{"formula": "cubic LiAg₂Al", "sg": "No. 225", "xc": "DFT-PBEsol", "bulk modulus [GPa]": 87}
{"formula": "rock salt tantalum carbide", "case": "6 GPa", "xc": "DFT-PBEsol", "bulk modulus [GPa]": 372, "measured": "TaC (Fm-3m) at ambient pressure: bulk modulus = 330 GPa"}
{"formula": "zinc-blende ZnS", "sg": "F-43m", "case": "at 7.5 GPa", "xc": "DFT-PBEsol", "bulk modulus [GPa]": 111, "measured": "ZnS (zincblende, F-43m) at ambient pressure: bulk modulus = 76.9 GPa (experimental value quoted from literature)"}
{"formula": "purple plague (AuAl₂)", "sg": "No. 225", "xc": "DFT-PBEsol", "bulk modulus [GPa]": 115}
{"formula": "ScLiGe", "sg": "P63mc", "xc": "SevenNet-l3i5 (machine-learned potential)", "remark": "doubtful", "bulk modulus [GPa]": 65}
{"formula": "cubic cadmium telluride", "xc": "DFT (LDA)", "bulk modulus [GPa]": 46, "measured": "bulk modulus = 42 GPa (zincblende)"}
{"formula": "gallium antimonide-I", "case": "1 GPa", "xc": "PET-OMAD-S (machine-learned potential)", "bulk modulus [GPa]": 53, "measured": "GaSb (zincblende, F-43m) at ambient pressure: bulk modulus = 56.3 GPa"}
{"formula": "CsRb3I4", "sg": "Pm-3m", "xc": "DFT-PBEsol", "bulk modulus [GPa]": 11}
{"formula": "tetragonal TiTaRu₂", "sg": "No. 123", "xc": "DFT-PBEsol", "bulk modulus [GPa]": 251}
{"formula": "3R-copper aluminum oxide", "xc": "DFT-PBE", "bulk modulus [GPa]": 169, "measured": "bulk modulus = 200 GPa (high-pressure X-ray diffraction)"}
{"formula": "tetragonal Na₂MgZnAs₂", "sg": "No. 115", "xc": "PET-OMAD-S (machine-learned potential)", "bulk modulus [GPa]": 36}
{"formula": "hexagonal BaAuSb", "sg": "No. 194", "xc": "DFT-PBEsol", "bulk modulus [GPa]": 52}
{"formula": "tetragonal B₂AsSb", "sg": "No. 115", "case": "(100) plane strained biaxially by +2%", "xc": "DFT-PBEsol", "bulk modulus [GPa]": 103}
{"formula": "HfNiSi", "sg": "F-43m", "xc": "DFT-PBEsol", "bulk modulus [GPa]": 168}
{"formula": "CsCl-type MgAu", "xc": "DFT-PBEsol", "bulk modulus [GPa]": 93}
{"formula": "rhombohedral zinc telluride (ZnTe)", "sg": "No. 160", "xc": "PET-OMAD-S (machine-learned potential)", "bulk modulus [GPa]": 49, "measured": "ZnTe (F-43m): bulk modulus = 50.9 GPa"}
{"formula": "zinc blende indium phosphide", "sg": "No. 216", "xc": "DFT-PBEsol", "bulk modulus [GPa]": 66, "measured": "bulk modulus = 72 GPa (zincblende)"}
{"formula": "CdTl2Te4", "sg": "I-4", "xc": "PET-OMAD-S (machine-learned potential)", "bulk modulus [GPa]": 25}
{"formula": "B1 calcium selenide", "case": "2 GPa", "xc": "PET-OMAD-S (machine-learned potential)", "bulk modulus [GPa]": 59, "measured": "CaSe (Fm-3m) at ambient pressure: bulk modulus = 51 GPa"}
{"formula": "zinc-blende GaP", "sg": "F-43m", "case": "-1% biaxial strain in the (111) plane", "xc": "DFT-PBEsol", "bulk modulus [GPa]": 91, "measured": "unstrained GaP (F-43m): bulk modulus = 91.43 GPa"}
{"formula": "2H-SiC", "sg": "P63mc", "case": "+1% biaxial strain in the (0001) plane", "xc": "DFT-PBEsol", "bulk modulus [GPa]": 208, "measured": "unstrained SiC (3C, F-43m): bulk modulus = 227 GPa (Raman)"}
{"formula": "cubic ordered AlSb₀.₂₅P₀.₇₅", "sg": "No. 215", "xc": "DFT-PBE", "bulk modulus [GPa]": 72}
{"formula": "ScAlAs2", "sg": "P3m1", "xc": "DFT (LDA)", "bulk modulus [GPa]": 66}
{"formula": "In2Si2O7", "sg": "C2/m", "xc": "DFT-PBEsol", "bulk modulus [GPa]": 162}
{"formula": "tetragonal Al₃BN₂P₂", "sg": "No. 115", "xc": "MACE-MPA-0+D3(BJ) (machine-learned potential)", "bulk modulus [GPa]": 134}
{"formula": "marcasite ruthenium diphosphide", "xc": "DFT (LDA)", "bulk modulus [GPa]": 216}
{"formula": "cubic ordered Cd₀.₂₅Hg₀.₇₅S", "sg": "No. 215", "xc": "PET-OMAD-S (machine-learned potential)", "bulk modulus [GPa]": 59}
{"formula": "rhombohedral ordered In₀.₂₅Al₀.₇₅P", "sg": "No. 160", "xc": "PET-OMAD-S (machine-learned potential)", "bulk modulus [GPa]": 78}
{"formula": "cubic AuAlGa", "sg": "No. 216", "case": "superlattice period 1 + 1", "xc": "DFT-r2SCAN", "bulk modulus [GPa]": 109}
{"formula": "face-centered cubic lead", "case": "1 GPa", "xc": "DFT-PBEsol", "bulk modulus [GPa]": 52, "measured": "Pb (Fm-3m) at ambient pressure: bulk modulus = 46 GPa (293 K)"}
{"formula": "hcp La", "sg": "P63/mmc", "xc": "DFT-r2SCAN", "bulk modulus [GPa]": 24, "measured": "La (dhcp, P63/mmc): bulk modulus = 24.3 GPa"}
{"formula": "rock-salt ScN", "sg": "Fm-3m", "xc": "DFT-PBEsol", "bulk modulus [GPa]": 214, "measured": "bulk modulus = 221 GPa (powder, synchrotron XRD in a diamond anvil cell to 53.9 GPa)"}